DFT results

Ti2Se3 (space group R-3c)
functional: HISS
volume: 21 Å³ per atom

GaIn6As3Sb4 (space group Cm), under 1 GPa pressure
functional: GGA-PBEsol
volume: 30 Å³ per atom

cristobalite-type boron arsenate, biaxial ε∥ = -1.2%, (110) plane
functional: GGA-PBEsol
volume: 11 Å³ per atom
observed: unstrained BAsO4 (I-4): volume 11.26 Å³/atom (diffraction)

PtNiRh4La2B2 (space group I4/mmm)
functional: WC
volume: 15 Å³ per atom

Bi4S3O4 (space group Amm2)
functional: GGA-PBEsol
volume: 18 Å³ per atom

Mo2PtPd3 (space group Pmm2)
functional: HSE
volume: 15 Å³ per atom

AlB3As4 (space group R3m)
functional: PET-MAD-S 1.6 (machine-learned potential)
volume: 16 Å³ per atom

MoTa2V3C3 (space group P3m1)
functional: PET-OMat-S (machine-learned potential)
volume: 12 Å³ per atom